First-principles data

Calculations on Mg2Y3 (space group P4/mmm, no. 123) with optB88-vdW yield a volume of 28 Å³ per atom.
Calculations on PbHg3S2Se2 (space group Fmm2, no. 42) with HSE yield a volume of 30 Å³ per atom.
Calculations on Na2FeBr4 (space group Cmmm, no. 65) (spin-parallel state) with LDA yield a volume of 26 Å³ per atom.
With HSEsol, we obtain for MgGa6Al (space group P4/mmm, no. 123) (pressurized to 10 GPa) a volume of 15 Å³ per atom.
With PET-OMAD-S+D3(BJ) (machine-learned potential), we obtain for C10H14O4Pt (space group P-1, no. 2) (pressurized to 2 GPa) a volume of 8 Å³ per atom. Measurements on C10H14O4Pt (P-1) at ambient pressure find a volume of 9.54 Å³/atom (200 K, diffraction).
Calculations on AgAl2Te4 (space group P-42m, no. 111) with AM05 yield a volume of 31 Å³ per atom.
Calculations on C15 HfCo2 with PET-OMat-S (machine-learned potential) yield a volume of 13 Å³ per atom. As measured, HfCo2 (Fd-3m) has a volume of 13.68 Å³/atom (diffraction).
Calculations on Lu4SbSe3 (space group I4/mmm, no. 139) with GGA-PBEsol yield a volume of 23 Å³ per atom.
Calculations on Hf4SnBN4 (space group I4/m, no. 87) with r²SCAN yield a volume of 12 Å³ per atom.
Calculations on SnPbGe4Si10 (space group Amm2, no. 38) with GGA-PBEsol yield a volume of 22 Å³ per atom.
Calculations on InGa3Sb3As (space group R3m, no. 160) with vdW-DF2 yield a volume of 33 Å³ per atom.
With GGA-PBEsol, we obtain for RbBiS2 (space group R3m, no. 160) a volume of 28 Å³ per atom.
With GGA-PBEsol, we obtain for Ba2Lu2O5 (space group Ima2, no. 46) a volume of 17 Å³ per atom.
With r²SCAN, we obtain for SrAuAs (space group P-6m2) (-2.4% biaxial strain in the (0001) plane) a volume of 24 Å³ per atom.
With MACE-MPA-0 (machine-learned potential), we obtain for Ca2CuO3 (space group Immm, no. 71) (pressurized to 10 GPa) a volume of 12 Å³ per atom. In the lab, Ca2CuO3 (Immm) at ambient pressure shows a volume of 12.56 Å³/atom (diffraction).
Calculations on Al3MoC4 (space group R-3m, no. 166) with BEEF-vdW yield a volume of 10 Å³ per atom.